Computed values

With GGA-PBEsol, we obtain for monoclinic Sn4GeSi7 (#8) (+2% [010] uniaxial strain) a cell volume per atom of 24.9 Å³ per atom.

Calculations on C15 LaIr2 (+1.2% [110] uniaxial strain) with GGA-PBEsol yield a cell volume per atom of 18.7 Å³ per atom. In experiments on unstrained LaIr2 (Fd-3m), the volume is 18.92 Å³/atom (diffraction).

With LDA, we obtain for monoclinic K2Ge2Se5 (#15) a cell volume per atom of 26.7 Å³ per atom. Experiment gives K2Ge2Se5 (P21/m) a volume of 32.08 Å³/atom (diffraction).

Calculations on trigonal Pb2GeS3 (#164) (under biaxial strain of -1.2% in the (0001) plane) with GGA-PBEsol yield a cell volume per atom of 23.0 Å³ per atom.

Calculations on hexagonal AgAu4In (#187) with GGA-PBE yield a cell volume per atom of 18.9 Å³ per atom.

With AM05, we obtain for trigonal Li2MnN2 (#164) a cell volume per atom of 8.3 Å³ per atom.

Calculations on AlGa5P6 (Cm) with SevenNet-l3i5 (machine-learned potential) yield a cell volume per atom of 20.8 Å³ per atom.

With GGA-PBEsol, we obtain for tetragonal In2S2Te (#139) a cell volume per atom of 22.9 Å³ per atom.

With PET-OMat-S (machine-learned potential), we obtain for monoclinic TaNb2C3 (#12) (C2/m-type ordering) a cell volume per atom of 11.4 Å³ per atom.

Calculations on hexagonal Zr5CuPb3 (#193) (at 2 GPa) with EAM (force field) (remark: doubtful: it relaxed to a cell whose proportions differ from the given one's by over 8%) yield a cell volume per atom of 25.6 Å³ per atom.

With r²SCAN, we obtain for Si (Ia-3) (+3% biaxial strain in the (001) plane) a cell volume per atom of 19.2 Å³ per atom. As measured, unstrained Si (Ia-3) has a volume of 18.26 Å³/atom (diffraction).

With r²SCAN, we obtain for Hf3SiO8 (Immm) a cell volume per atom of 11.2 Å³ per atom.

With PET-OMAD-S (machine-learned potential), we obtain for trigonal ScIn3Al2N6 (#156) (+1.5% [0001] uniaxial strain) a cell volume per atom of 13.7 Å³ per atom.

With GGA-PBE, we obtain for monoclinic Co2PtNiSi4 (#6) a cell volume per atom of 12.8 Å³ per atom.

Calculations on Na4LiF5 (R-3m) (+1% uniaxial strain along [0001]) with SevenNet-l3i5 (machine-learned potential) yield a cell volume per atom of 12.1 Å³ per atom.

With PBE+D4, we obtain for hexagonal ordered InSe0.5S0.5 (#187) a cell volume per atom of 27.8 Å³ per atom.

With r²SCAN, we obtain for AlB2-type niobium diboride (+1% [1-100] uniaxial strain) a cell volume per atom of 9.3 Å³ per atom.

Calculations on orthorhombic indium bismuthide (#59) with vdW-DF2 yield a cell volume per atom of 36.2 Å³ per atom. In the lab, InBi (P4/nmm) shows a volume of 29.88 Å³/atom (diffraction).

With WC, we obtain for rhombohedral copper antimony ditelluride (#166) a cell volume per atom of 24.9 Å³ per atom.

With GGA-PBE, we obtain for tetragonal BaMnSb2 (#139) (-0.75% [110] uniaxial strain) a cell volume per atom of 30.6 Å³ per atom. Measurements on unstrained BaMnSb2 (I4/mmm) find a volume of 31.22 Å³/atom (diffraction).

Calculations on rhombohedral thallium bismuth selenide (#166) with r²SCAN yield a cell volume per atom of 30.2 Å³ per atom.

Calculations on fluorite calcium fluoride with SevenNet-0+D3(BJ) (machine-learned potential) yield a cell volume per atom of 13.7 Å³ per atom. As measured, CaF2 (Fm-3m) has a volume of 13.50 Å³/atom (100 K, diffraction).

With MACE-MPA-0 (machine-learned potential), we obtain for SnGeSiSe6 (P2) (-0.8% biaxial strain in the (100) plane) a cell volume per atom of 37.9 Å³ per atom.

Calculations on Ti2PtPdSi2 (Pmn21) with PET-OMAD-S (machine-learned potential) yield a cell volume per atom of 14.5 Å³ per atom.

With GGA-PBEsol, we obtain for trigonal Mo2Ir2NiSi4 (#156) a cell volume per atom of 15.2 Å³ per atom.

Calculations on hexagonal LiCNS (#186) with r²SCAN yield a cell volume per atom of 20.1 Å³ per atom.

With r²SCAN, we obtain for tetragonal ordered PbS0.5Se0.5 (#129) (under biaxial strain of +0.75% in the (001) plane) a cell volume per atom of 28.5 Å³ per atom.

With r²SCAN, we obtain for tetragonal Na2SrSnS4 (#121) a cell volume per atom of 25.4 Å³ per atom. As measured, Na2SrSnS4 (R3c) has a volume of 24.32 Å³/atom (296 K, diffraction).

Calculations on monoclinic ordered PtGe0.25Si0.75 (#6) with SevenNet-l3i5 (machine-learned potential) yield a cell volume per atom of 15.9 Å³ per atom.

Calculations on WTiO4 (C2/m) (-1% biaxial strain in the (001) plane) with MACE-MPA-0 (machine-learned potential) yield a cell volume per atom of 12.6 Å³ per atom.

With GGA-PBEsol, we obtain for trigonal Zr3CN2 (#164) a cell volume per atom of 12.1 Å³ per atom.

With GGA-PBEsol, we obtain for tetragonal ordered Zr0.5Ti0.5O2 (#119) (+2.4% [110] uniaxial strain) a cell volume per atom of 12.8 Å³ per atom.